Simulation summary

Co (space group Fm-3m), +2.4% biaxial strain in the (001) plane, other dimensions held; PBEsol; total magnetic moment per atom: 1.66 μB/atom [measured: unstrained Co (fcc, Fm-3m): saturation moment per atom 1.74 μB (saturation magnetization)]
ordered MnZr0.5Ti0.5O3 (space group R3), +2.4% (0001) biaxial strain; RPBE (remark: not the ground state); total magnetic moment per atom: 1.00 μB/atom
NiFe (space group Fd-3m); LDA; total magnetic moment per atom: 1.43 μB/atom [measured: Fe0.5Ni0.5 (alloy, Fm-3m): saturation moment per atom 1.65 μB (magnetisation)]
ReFePt2 (space group Pmmm), on the lattice of MnFePt2; r2SCAN; total magnetic moment per atom: 0.00 μB/atom
Mg2NiSi2O7 (space group P-421m); PBE+U; total magnetic moment per atom: 0.00 μB/atom
MnPd2Sb (space group P4/mmm), ferromagnetic (110) planes stacked antiferromagnetically; AM05; total magnetic moment per atom: 0.00 μB/atom [measured: MnPd2Sb (Fm-3m): saturation moment per atom 1.1 μB (powder)]
RbZrFeAs2 (space group I-4m2), ferromagnetic configuration; LDA; total magnetic moment per atom: 0.59 μB/atom
ordered W0.5Mo0.5IrCo2 (space group Amm2), shear strain of +1.2% between the [001] and [100] directions; PBEsol; total magnetic moment per atom: 0.18 μB/atom
ordered In0.5Ga0.5FeO3 (space group P-3m1), biaxially strained by +1.5% in the (10-10) plane, cell otherwise fixed; PBE; total magnetic moment per atom: 0.87 μB/atom
vanadium(III) chloride (space group R-3), +1.5% (0001) biaxial strain; LDA (remark: not the ground state); total magnetic moment per atom: 0.00 μB/atom
WMn (space group Cmm2); LDA; total magnetic moment per atom: 0.55 μB/atom
Fe2W (space group P63/mmc); PBE (remark: doubtful); total magnetic moment per atom: 0.39 μB/atom
K2V2O3F2 (space group C2/m); PBE+U; total magnetic moment per atom: 0.00 μB/atom
VTaO4 (space group I41md), -2% biaxial strain in the (001) plane; LDA; total magnetic moment per atom: 0.33 μB/atom
RuCo2Cu (space group Imm2), -3% uniaxial strain along [010]; PBEsol; total magnetic moment per atom: 0.69 μB/atom
Y2Fe15Al2 (space group R-3m); PBE; total magnetic moment per atom: 1.46 μB/atom
MnFe2Pt4Ni5 (space group P4mm); PBE; total magnetic moment per atom: 1.17 μB/atom
CrVO4 (space group Pmn21), on the lattice of CrNbO4; PBEsol; total magnetic moment per atom: 0.50 μB/atom
ZnCr2O2Se2 (space group Cm), ferromagnetic configuration; PBE; total magnetic moment per atom: 0.86 μB/atom
lead iron tantalate (space group Fm-3m); vdW-DF-C09; total magnetic moment per atom: 0.50 μB/atom
MgCoO2 (space group Pmn21); LAK; total magnetic moment per atom: 0.75 μB/atom
MoO2 (space group Fm-3m); PBEsol; total magnetic moment per atom: 0.67 μB/atom
NbMo2CrN4 (space group P2/m), +2.25% uniaxial strain along [100], other dimensions held; PBEsol (remark: doubtful); total magnetic moment per atom: 0.07 μB/atom
Rb4NiV2O6 (space group C2/m); PBE+U; total magnetic moment per atom: 0.31 μB/atom